Computed values

formula	space group	system	method	remark	result	expt.
(010) ordered InP0.75As0.25 surface	Cm	10.5 Å thick layer	r2SCAN meta-GGA	-	ionization potential 5.44 eV	-
AgLi2Sb	Cmcm	-	DFT (PBE)	doubtful: the gap is so narrow that the bands may be inverted	directional harmonic mean hole mass ⟨1/mh*⟩⁻¹ 0.141 m0	-
(100) Ag2AlCu surface	I-4m2	5.7 Å thick layer	DFT (PBEsol)	-	vacuum work function 4.36 eV	-
InN4Sc2Y	R3m	neutral vacancy on the yttrium sublattice (VY), 32-atom supercell	DFT (PBE)	-	calculated maximum bandgap in the neighbourhood of the Fermi energy 1.110 eV; calculated E_LUMO − E_HOMO 0.000 eV	-
(11-20) MgS2 surface	R-3m	5.9 Å thick layer	MACE-MPA-0+D3(BJ) (machine-learned potential)	-	surface energy 0.91 J/m2	-
(100) ordered Sc0.6Ga0.4N surface	C2/m	13.5 Å thick layer	PW91	-	ionization potential 4.06 eV	-
AlAsGaN	R3m	-	DFT-LDA	-	density of states within about 0.2 eV of the Fermi energy 0.156 states/eV per atom; mean magnitude of the group velocity on the Fermi surface 4.791 10⁵ m/s	-
InSbSeTe2	R3m	isolated sheet, 1 monolayer	PBE+D3(BJ)	-	electron effective mass m* 0.29 m0	-
Al3As2Sb	Imm2	-	DFT (PBEsol)	-	volume per atom 24.8 Å³ per atom	-
PbZrS2F2	-	neutral Zr-on-Pb antisite in a sheet, 24-atom cell	DFT (PBEsol)	-	vertical height h between the lowest and highest atoms 4.973 Å; average outward movement of the atoms coordinating the defect site -0.079 Å; maximum displacement of a host atom from its unrelaxed position 0.132 Å	-
AsFeLi	P4/nmm	-	DFT (PBEsol)	-	a 3.742 Å; lattice parameter c 6.099 Å	a = 3.791, c = 6.364 Å (X-ray powder diffraction)
(11-20) NiSeTe surface	P3m1	3.7 Å thick layer	WC	doubtful: the result may owe much to the strain of another method's geometry	electron affinity χ 4.62 eV	-
As2Cd	I4122	indium replacing cadmium (InCd), 1-in-8 replacement	PBE+D3(BJ)	doubtful: it includes the strain energy of another functional's geometry	substitution energy E_sub 0.22 eV	-
α-Ta	-	-	r2SCAN meta-GGA	-	density of states within about 0.4 eV of the Fermi energy 1.237 states/eV per atom	-
GeHf5N8	Pm	neutral vacancy on the hafnium sublattice (VHf) (site 3 of 5), 28-atom supercell	HSE06@PBE	doubtful	calculated maximum bandgap in the neighbourhood of the Fermi energy 1.057 eV	-
vacancy-ordered double perovskite Rb2TeBr6	Fm-3m	neutral Br vacancy, 36-atom cell	r2SCAN meta-GGA	-	average outward movement of the atoms coordinating the defect site -0.290 Å; maximum displacement of a host atom from its unrelaxed position 0.290 Å	-
NbW4	R-3m	-	DFT (PBE)	-	density of states within about 0.2 eV of the Fermi energy 0.407 states/eV per atom	-
SeV	P63/mmc	-	DFT (PBEsol)	-	volume per atom 16.6 Å³ per atom	volume = 16.59 Å³/atom (diffraction)
AlGaMgO4	R3m	neutral Li interstitial, 28-atom cell, from the pure elements	DFT-LDA	doubtful: it includes the strain energy of another functional's geometry	E_form 0.99 eV	-
(010) NbTi5 surface	Cm	7.1 Å thick layer	DFT (PBE)	-	surface energy 1.94 J/m2	-
ordered MoS1.5Se0.5	Cm	isolated sheet, 1 monolayer	HSE06@PBE	doubtful	electron affinity χ 3.86 eV	-
(100) AgLiS surface	Cmcm	6.8 Å thick layer	DFT (PBE)	-	electron affinity χ 3.14 eV	-
MnNiTi2O6	R3	Hf substituting for Ti (site 1 of 2), 1 in 8	MS2	not the ground state	net spin magnetic moment per cell 28 μB; maximum local spin moment 4.379 μB	-
CsNaF2	R-3m	-	DFT (PBE)	doubtful	directional harmonic mean hole mass ⟨1/mh*⟩⁻¹ 2.279 m0	-